Simulation summary

PET-OMat-S (machine-learned potential) run on TiNiGa [P-62m] finished: formation energy = -0.55 eV/atom
r²SCAN+rVV10 run on ZrSnS4 [P2/m], sheet, 1 layer finished: formation energy = -1.11 eV/atom
SevenNet-0 (machine-learned potential) run on ScAgCdAl [F-43m] finished: volume = 19.3 Å³/atom
r2SCAN meta-GGA run on SnSi4Ge5 [I-4m2] finished: lattice constant a = 3.994 Å, lattice constant c = 28.40 Å
DFT (PBE) run on TaRu2Al [P4/mmm] finished: bulk modulus = 229 GPa
DFT (PBEsol) run on cubic ZrO2, neutral interstitial Li (Li_{i}), 24-site supercell, μ_Zr at the Zr-rich limit (remark: doubtful: it includes the strain energy of another functional's geometry) finished: formation energy = 1.55 eV
MACE-MPA-0 (machine-learned potential) run on ZrTa2C3 [P-3m1], (10-10) slab, 11.0 Å slab finished: surface energy = 3.36 J/m2
DFT-LDA run on TaNb3S8, 2D slab finished: density of states within about 0.4 eV of the Fermi level = 0.637 states/eV per atom
r2SCAN meta-GGA run on In6As5Sb [Pm], As-site Ge (GeAs) (site 4 of 5), substituted fraction x = 1/10 finished: substitution energy = 1.36 eV
r2SCAN meta-GGA run on ThSiO4 [I41/amd] finished: lattice constant a = 7.151 Å, lattice constant c = 6.328 Å, density = 6.653 g/cm³, mean distance to the nearest neighbour = 1.760 Å, shortest distance between two atoms = 1.637 Å; vs lab value: a = 7.143, c = 6.327 Å (thorite (zircon type), 298 K, X-ray diffraction), density 6.668 g/cm³ (thorite (zircon type), 298 K, X-ray diffraction)
MACE-MPA-0 (machine-learned potential) run on FeSb2 [Pnnm], (001) surface, 7.8 Å film finished: surface energy = 0.94 J/m2
DFT (PBEsol) run on HfZrCN [P3m1], neutral interstitial H (H_{i}), pure-element reservoirs, 36-atom supercell finished: formation energy = 0.46 eV
MACE-MPA-0+D3(BJ) (machine-learned potential) run on Sb4S3Te2Se [Pm] finished: formation energy = -0.25 eV/atom
DFT (PBE) run on Fe2SeTe [P-6m2], (11-20) slab, 8.0 Å slab finished: density of states within about 0.2 eV of the Fermi level = 1.349 states/eV per atom, spin polarisation near the Fermi level = -41.96 %, largest spin moment on one atom = 2.903 μB
r2SCAN meta-GGA run on HfZr2CN2 [P-3m1] finished: density of states within about 0.2 eV of the Fermi level = 0.270 states/eV per atom
HSE06 hybrid DFT run on Ge7Si [P3m1], Si-site Mn (MnSi), substituted fraction x = 1/4 finished: calculated gap between filled and empty levels = 0.000 eV, net spin moment of the cell = 3 μB, largest spin moment on one atom = 3.866 μB
r2SCAN meta-GGA run on W2MoSi6 [C222] finished: lattice constant a = 4.582 Å, lattice constant b = 7.942 Å, lattice constant c = 6.600 Å
DFT (PBE) run on Fe3PtNi2 [Cmmm], (100) slab, 3.7 Å slab finished: net magnetic moment = 1.78 μB/atom
DFT (PBE) run on Fe4Pt3Pd [Cmmm], Pt-site Ni (NiPt) (next to 8 Fe, 2 Pd and 2 Pt), dopant: Ni, 16.7% finished: density of states within about 0.4 eV of the Fermi level = 0.765 states/eV per atom, spin polarisation near the Fermi level = -47.71 %, net spin moment of the cell = 26.34 μB, largest spin moment on one atom = 2.905 μB
DFT (PBE) run on Cd2HgS2Se [Cm] finished: hole mass (harmonic mean over directions) = 0.163 m_e
SevenNet-l3i5 (machine-learned potential) run on ZnSiN2 [P3m1] finished: volume = 10.8 Å³/atom
DFT (PBE) run on Au5Sn [R32] finished: lattice constant a = 5.163 Å, lattice constant c = 14.74 Å; vs lab value: a = 5.092, c = 14.333 Å (diffraction)
DFT (PBE) run on MgTiN2 [Pnma] finished: formation energy = -1.31 eV/atom
DFT (PBE) run on MoGeSi [Pmn2_1] finished: lattice constant a = 3.410 Å, lattice constant b = 6.248 Å, lattice constant c = 8.523 Å
DFT (PBE) run on TiMoAl6 [C2/m], neutral Al-site vacancy (VAl) (next to 8 Al, 2 Mo and 2 Ti), simulation box of 24 atoms finished: density of states within about 0.4 eV of the Fermi level = 0.398 states/eV per atom
rev-vdW-DF2 run on Pb2SnGeS4 [Pm], 2D slab, 1L (remark: doubtful) finished: ionization energy = 3.86 eV
HSE06 hybrid DFT run on GeSSe, 2D slab, -1% in-plane biaxial strain (remark: doubtful) finished: ionization energy = 6.08 eV
RPBE run on HgZnS2 [R3m], neutral S-on-Hg antisite, 28-atom cell, from the pure elements finished: formation energy = 2.73 eV
DFT (PBE) run on CsVAs2Te7 [C2], (100) slab, 15.9 Å slab finished: largest spin moment on one atom = 1.470 μB
DFT (PBE) run on CSi2 [C2/m] finished: volume = 13.4 Å³/atom
DFT-LDA run on rhombohedral BN, 2D slab, 4-layer stack (remark: doubtful) finished: ionization energy = 6.14 eV
PBE+D3(BJ) run on Sb2Te3 [Immm], (010) slab, 9.4 Å slab (remark: doubtful) finished: density of states within about 0.2 eV of the Fermi level = 0.421 states/eV per atom